crystal	space group	case	method	remark	calculated smallest valence-to-conduction band gap at the same k-point [eV]	lab value
InScAlAs3	Imm2, no. 44	-	HSE06	-	1.939	-
Rb2Pd3Te4	Fddd, no. 70	constrained to the Rb2Pd3Se4 lattice	PBE	doubtful: the gap is so narrow that the bands may be crossed or inverted	0.229	-
PbHgSeTe	Pmm2, no. 25	-	PBE0	doubtful: the step to a band edge, which was taken from another method's bands, may not hold here	2.123	-
MgZnO2	P3m1, no. 156	-	PBE	-	1.547	MgZnO2 (alloy, P63mc): band gap = 4.5 eV (film)
BaCaTi2O6	Pm, no. 6	-	r²SCAN	-	2.650	-
Sr2PtSeO6	I4/m, no. 87	constrained to the Sr2PtTeO6 lattice	PBE	doubtful: the gap is so narrow that the bands may be crossed or inverted	0.104	-
Ge2SiN4	R3m	-0.75% biaxial strain in the (0001) plane	PBE0@PBE	-	3.782	-
rutile GeO2	-	external pressure of 10 GPa	GW (G0W0@LDA)	-	4.304	GeO2 (rutile, P42/mnm) at ambient pressure: band gap = 4.68 eV (10 K, optical absorption)
YCuTi2O6	Pmn2_1, no. 31	-	HSE06	-	2.076	-
Ge3Si3N8	P-6, no. 174	-	HSE06@PBE	-	4.481	-
TaVO5	P2_1/m, no. 11	-1% strain applied along the [100] axis	PBEsol	-	1.696	-
Na3As	Fm-3m, no. 225	-	PBE	doubtful: the gap is so narrow that the bands may be crossed or inverted	0.104	-
SiO2	I41/amd	at 9 GPa	HSE06	-	9.574	SiO2 (P42/mnm) at ambient pressure: optical gap = 8.75 eV (single crystal, 290 K, optical absorption threshold)
Zn2ZrTiO6	R3, no. 146	-	PBE	-	2.845	-
h-BN	P63/mmc	-	GW (G0W0@PBE)	-	4.963	BN (hexagonal (layered), P63/mmc): smallest direct gap = 6.42 eV (film, 300 K, photocurrent excitation spectroscopy)
HfZr3O8	P-4m2, no. 115	+2.25% (100) biaxial strain, out-of-plane dimension fixed	GW (G0W0@PBEsol)	-	5.709	-
cubic SrTiO3	Pm-3m, no. 221	under uniaxial strain of +2% in the [001] direction, other dimensions fixed	B3LYP	-	3.851	unstrained SrTiO3 (cubic perovskite, Pm-3m): smallest direct gap = 3.77 eV (single crystal, 300 K, spectroscopic ellipsometry)
SrSnO2	P2_1/m, no. 11	applied [001]–[010] shear of +2.25%	HSE06	-	2.780	-
Au3TaS2Te2	Cmm2	-2.4% biaxial strain in the (010) plane	HSE06@PBE	-	1.857	-
InAl2As3	Cm	on the lattice of InAl2P3	PBEsol	-	1.446	-
HfTi3O8	Cmmm, no. 65	ε_biax = +0.5% in the (001) plane	LDA	-	2.041	-
GeIn3SbS7	P3m1, no. 156	-	vdW-DF-cx	-	0.885	-
CdMgS2	R3m, no. 160	+1.5% (0001) biaxial strain, out-of-plane dimension fixed	HSE06@PBE	-	2.680	-
NiO2	-	nanosheet, both in-plane lattice constants changed by +1.5%	HSE06	doubtful: the step to a band edge, which was taken from another method's bands, may not hold here	3.034	-